We ran GGA-PBEsol on Ga5 Ir1 La1 (P4/mmm) (remark: without LO-TO splitting) and found that its highest Γ-point phonon frequency is 225 cm-1.

When Cl2 F1 Y1 (P63/mmc) is calculated with HSE06+D3, the average volume per atom is 21.7 Å^3/atom.

We ran r²SCAN on Cs1 Lu1 Te2 (R-3m) and found that its ε(0) is 11.8.

We ran r²SCAN on Cs1 Li1 O2 Zn1 (I-4m2) and found that its highest zone-center phonon frequency of the computed cell is 555.7 cm-1.

When Sb1 Ti1 Zr1 (P4/nmm) is calculated with GGA-PBEsol, the average volume per atom is 19.9 Å^3/atom.

We ran HSEsol on CsIBr2 (R-3m) and found that its computed band gap is 2.90 eV.

We ran MACE-MPA-0 (machine-learned potential) on C4 Hf2 Nb1 V1 (Pmmm) (remark: without LO-TO splitting) and found that its highest Γ-point phonon frequency is 712 cm-1.

We ran HSE on ordered ZnS0.25Se0.5Te0.25 (Cm) and found that its computed band gap is 1.99 eV.

When Au6 Nb2 Ta1 (R-3m) (P = 4 GPa) is calculated with PET-MAD-S 1.6 (machine-learned potential) (remark: without LO-TO splitting), the highest Γ-point phonon frequency is 199 cm-1.

We ran DFT-LDA on rock-salt tin(II) telluride (-0.75% [001] uniaxial strain) and found that its average volume per atom is 30.7 Å^3/atom. In experiments on unstrained SnTe (Fm-3m), the volume is 31.11 Å³/atom (diffraction).

When In3 Rh2 (P-3m1) is calculated with r²SCAN+SOC, the average volume per atom is 19.2 Å^3/atom.

We ran HSE on Bi1 In2 S6 Sb1 (Pmn21) (-0.75% biaxial strain parallel to (100)) and found that its average volume per atom is 24.5 Å^3/atom.

We ran HISS on Co4CuAgAl2 (Cmmm) (+4.5% biaxial strain in the (001) plane) (remark: doubtful: the run may have ended in a false, metastable or unconverged electronic or spin state) and found that its average volume per atom is 14.0 Å^3/atom.

We ran M08-HX on ordered Ga0.5Al0.5Sb (P3m1) (+2% uniaxial deformation along [0001], cell otherwise fixed) and found that its computed band gap is 3.13 eV.

When TaV2Ge6 (C222) is calculated with GGA-PBEsol, the θ_D^el is 475.2 K.

When Mo5W (Cmmm) is calculated with RPA@r²SCAN, the heat of formation is 0.00 eV/atom.

When C2 Ca1 N2 Se2 (C2/c) (+2.4% [010] uniaxial strain) is calculated with r²SCAN+D3(BJ), the average volume per atom is 18.5 Å^3/atom.

We ran r²SCAN on RbHS (rubidium hydrogen sulfide) (P21/m) (-0.75% biaxial strain parallel to (010)) and found that its lattice parameter a is 4.553 Å, its lattice constant b is 5.176 Å, its unit-cell parameter c is 6.847 Å, its ρ is 2.490 g/cm3, its mean nearest-neighbor separation is 1.919 Å and its minimum first-shell coordination distance d_min of S is 1.344 Å.

When In2 Ti1 Zn1 (P4/mmm) (constrained to the ScZnIn2 lattice) is calculated with r²SCAN (remark: doubtful), the ⟨v_F⟩ is 5.771 10⁵ m/s.

We ran MACE-MPA-0+D3(BJ) (machine-learned potential) on Cl1 H2 Hg1 N1 (Pmma) (+0.5% [010] uniaxial strain) (remark: without LO-TO splitting) and found that its highest Γ-point phonon frequency is 3229 cm-1.

We ran OFR2 on C2 Ca1 N4 Zn1 (R-3m) ((1,1) superlattice) and found that its hole effective mass m_h* harmonically averaged over directions is 0.983 mₑ.

When Pt1 Rb2 Se2 (Immm) (+2.4% biaxial strain parallel to (100)) is calculated with PET-OMat-S (machine-learned potential), the average volume per atom is 31.9 Å^3/atom.

We ran HSE06+BSE on β-yttrium pyrosilicate (C2/m) and found that its n at 589 nm including e–h interaction is 1.848. When Y2Si2O7 (phase not stated) is measured, the refractive index is 1.731 (at 589 nm, least principal value).

We ran AM05 on ordered Ba0.75Sr0.25 (Fm-3m) and found that its average volume per atom is 58.7 Å^3/atom.